Computed values

With WC, we obtain for cubic PbHfO3 (space group Pm-3m) (at 3 GPa) a calculated smallest direct gap of 2.377 eV. Experiment gives PbHfO3 (perovskite, Pbam) at ambient pressure a band gap of 3.4 eV (optical measurement).

Calculations on LiZrNbAg (space group #25) ((100)-plane biaxial strain: +2%) with PET-OMat-S (machine-learned potential) yield a ΔE vs. the undeformed cell of 6.725 meV per atom and a mean in-plane stress σ_∥ (positive = tensile) of 2.868 GPa.